Compound, Space group, System, Functional, Remark, Highest-frequency Γ mode without LO–TO splitting [cm-1], measured
Pt4S5Se3, Pm, -, rVV10, without LO-TO splitting, 315, -
ZrTiCuIn, #99, -, PBEsol, without LO-TO splitting, 229, -
In7AsSb6, #160, -, r2SCAN, without LO-TO splitting, 207, -
SnSi5C6, #25, -, PBEsol, without LO-TO splitting, 881, -
WO2, Fm-3m, -, PET-MAD-S 1.6 (machine-learned potential), without LO-TO splitting, 520, -
CuSi2P3, #44, -, PBEsol, without LO-TO splitting, 516, -
HfV3S3Se5, #156, lattice fixed to that of HfSn3S3Se5, r2SCAN+D3(BJ), without LO-TO splitting, 299, -
ordered Ga0.75Al0.25Sb, #215, under 4 GPa, r2SCAN, without LO-TO splitting, 344, -
Sc2MnNi2Sn, P-3m1, on the lattice of Sc2MnRu2Sn, r2SCAN, without LO-TO splitting, 259, -
LiO, #136, -1.6% strain applied along the [100] axis, BLYP, without LO-TO splitting, 811, "unstrained LiO (P63/mmc): highest zone-centre phonon 790 cm⁻¹ (powder, Raman)"
BaSr4N2O2, C2/m, -, MACE-MPA-0 (machine-learned potential), without LO-TO splitting, 405, -
CsCaH2F, #123, -, r2SCAN, without LO-TO splitting, 1024, -